First-principles data

N$_{6}$Sc$_{2}$Zr$_{3}$ (space group C2/m) by DFT (r2SCAN) → average volume per atom 12.8 Å³/atom
gamma-YDS by DFT (r2SCAN) → average volume per atom 12.9 Å³/atom; vs measured: Y2Si2O7 (C2/m): volume = 12.91 Å³/atom (100 K, diffraction)
GdAg8CuHg14Ga8S32 (space group P-4) by DFT (r2SCAN) → average volume per atom 23.6 Å³/atom
AlMg$_{15}$Te$_{16}$ (space group C2/m) by DFT (r2SCAN) → average volume per atom 34.0 Å³/atom
C$_{16}$Ta$_{15}$ (space group Im$\bar{3}$m) by DFT (r2SCAN) → average volume per atom 11.4 Å³/atom
CaY4N4 (space group I4/m) by DFT (r2SCAN) → average volume per atom 16.8 Å³/atom
BaHLuO$_{2}$ (space group Imma) by HSEsol → average volume per atom 15.2 Å³/atom
B$_{8}$C$_{4}$Nb$_{3}$Ti$_{5}$ (space group R$\bar{3}$m) by DFT (r2SCAN) → average volume per atom 9.5 Å³/atom
BaTaO3 (space group Pm-3m) by DFT (r2SCAN) → average volume per atom 13.7 Å³/atom
VO(AsO$_{4}$)·3H$_{2}$O (space group P$\bar{4}$) by r2SCAN+rVV10 → average volume per atom 10.8 Å³/atom
Tl2Sc6Sb3Se6 (space group P-31m) by DFT (r2SCAN) → average volume per atom 27.3 Å³/atom
angelellite (Fe4O3(AsO4)2) (space group P-1) by DFT (r2SCAN) → average volume per atom 11.2 Å³/atom; vs measured: volume = 11.08 Å³/atom (diffraction)
CrGeS$_{3}$SeTl (space group P2$_{1}$/m) by DFT (r2SCAN) → average volume per atom 23.1 Å³/atom
Mo$_{2}$Nb$_{3}$OsTe$_{8}$ (space group P1) by r2SCAN+rVV10 → average volume per atom 26.4 Å³/atom
Ca$_{3}$Li$_{4}$N$_{6}$Si$_{2}$ (space group P$\bar{1}$) by DFT (r2SCAN) → average volume per atom 11.1 Å³/atom
lanthanum orthotantalate (space group I4$_{1}$/a) by DFT (r2SCAN) → average volume per atom 14.1 Å³/atom; vs measured: LaTaO4 (Cmc21): volume = 13.72 Å³/atom (diffraction)
Li$_{2}$SnTe$_{3}$ (space group C2/m) by r2SCAN+rVV10 → average volume per atom 26.6 Å³/atom
In$_{2}$MgN$_{2}$ (space group R$\bar{3}$m) by DFT (r2SCAN) → average volume per atom 14.6 Å³/atom
AlAsGaNaTe$_{2}$ (space group Pmm2) by r2SCAN+rVV10 → average volume per atom 27.4 Å³/atom
CsRh8Sb5 (space group P4/mmm) by DFT (r2SCAN) → average volume per atom 21.6 Å³/atom
NiPd (space group C2/m) by DFT (r2SCAN) → average volume per atom 13.0 Å³/atom
Al$_{11}$O$_{24}$V$_{4}$ (space group R3) by hybrid DFT (HSE06) → average volume per atom 9.0 Å³/atom
cinnabar mercury(II) telluride (space group P3$_{1}$21) by r2SCAN+rVV10 → average volume per atom 31.0 Å³/atom; vs measured: HgTe (F-43m): volume = 34.01 Å³/atom (diffraction)
Cu$_{2}$S$_{4}$SrTh (space group C2/m) by DFT (r2SCAN) → average volume per atom 24.0 Å³/atom